DFT results

HSE06 hybrid DFT run on monoclinic LuNbS₄ in P2/c finished: calculated band gap = 1.39 eV
HSE06 hybrid DFT run on Y3PtGa3Si2 in P-62m finished: calculated band gap = 0.00 eV
r2SCAN meta-GGA run on tetragonal ScTi₂Ga₄ in I4/mmm finished: calculated band gap = 0.00 eV
DD-r²SCANH run on tetragonal Zn₂AgInTe₄ in I-42m finished: calculated band gap = 1.63 eV
HSE06 hybrid DFT run on trigonal Sr₂CoZnO₂Se₂ in P3m1 (remark: not the ground state) finished: calculated band gap = 2.68 eV
HSE06 hybrid DFT run on monoclinic AgGe₂P₃ in Cm (remark: doubtful) finished: calculated band gap = 0.29 eV
r²SCAN+D3(BJ) run on trigonal ZrNb₂WS₈ in P3m1 finished: calculated band gap = 0.00 eV
HSE06 hybrid DFT run on Sc2ZnIn in P4/mmm, +4.5% shear strain between [100] and [001] finished: calculated band gap = 0.00 eV
DFT (PBEsol) run on trigonal Ge₅Si in P3m1, -0.8% uniaxial strain along [0001] finished: calculated band gap = 0.20 eV
WC run on half-Heusler ZrCoAs, -2.4% biaxial strain in the (001) plane finished: calculated band gap = 1.19 eV
HSE06+D3(BJ) run on monoclinic YAlHfN₂ in C2/m finished: calculated band gap = 0.00 eV
DD-RSH-CAM run on monoclinic Ca₂ICl₃ in Cm finished: calculated band gap = 7.16 eV
PBEsol+D3 run on trigonal Ca₂CdP₂ in P3m1 finished: calculated band gap = 0.77 eV; vs experiment: Ca2CdP2 (Cmc21): optical gap = 1.98 eV (at an unstated temperature, by optical measurements)
HSE06 hybrid DFT run on In4NP2As in P-4m2 finished: calculated band gap = 0.37 eV
HSE06 hybrid DFT run on trigonal Cd₃Mg₃S₄Te₂ in P3m1 finished: calculated band gap = 1.52 eV
DD-r²SCANH run on trigonal RbAlAsH in P3m1 finished: calculated band gap = 3.40 eV
DSH run on hexagonal YHAt₂ in P6₃/mmc finished: calculated band gap = 3.81 eV
MS1 run on trigonal BaRh₂O₆ in P-31m finished: calculated band gap = 0.00 eV
AM05 run on monoclinic NiAg₄Sn in C2/m finished: calculated band gap = 0.00 eV
SCAN+rVV10 run on Ga3AlNAs3 in Amm2 finished: calculated band gap = 0.00 eV
MS-B86bl run on La2PtZnN in P4/mmm finished: calculated band gap = 0.00 eV
r²SCAN+D3(BJ) run on Sn2O3 in C2/m, +2% biaxial strain in the (001) plane, other dimensions held finished: calculated band gap = 1.57 eV
HSE06 hybrid DFT run on monoclinic CaP₄ in P2₁/c finished: calculated band gap = 1.11 eV
HSE06 hybrid DFT run on cubic MgY₃C in Pm-3m, +3% uniaxial strain along [110], other dimensions held finished: calculated band gap = 0.00 eV